{"formula": "NbO2", "sg": "I4_1/a", "xc": "PET-OMat-S (machine-learned potential)", "average volume per atom [Å3/atom]": 12.3}
{"formula": "SiC", "sg": "P3m1", "xc": "DFT (PBE)", "average volume per atom [Å3/atom]": 11.1, "experiment": "SiC (R3m): volume 10.33 Å³/atom (diffraction)"}
{"formula": "Hf2Zr3O10", "sg": "R-3m", "case": "+3% biaxial strain in the (11-20) plane", "xc": "SevenNet-l3i5+D3(BJ) (machine-learned potential)", "average volume per atom [Å3/atom]": 11.4}
{"formula": "GaAlAsSb", "sg": "R3m", "case": "+1.6% biaxial strain in the (0001) plane", "xc": "DFT (PBE)", "average volume per atom [Å3/atom]": 27.3}
{"formula": "Pt2Al3", "sg": "P-3m1", "case": "at 12 GPa", "xc": "r2SCAN meta-GGA", "average volume per atom [Å3/atom]": 15.0}
{"formula": "Hf2Nb", "sg": "P-3m1", "xc": "PET-OMat-S (machine-learned potential)", "average volume per atom [Å3/atom]": 21.3}
{"formula": "HfPtS2Se2", "sg": "C2/m", "xc": "vdW-DF-C09", "average volume per atom [Å3/atom]": 21.1}
{"formula": "Al2BN3", "sg": "P6_3mc", "xc": "DFT (PBEsol)", "average volume per atom [Å3/atom]": 9.0}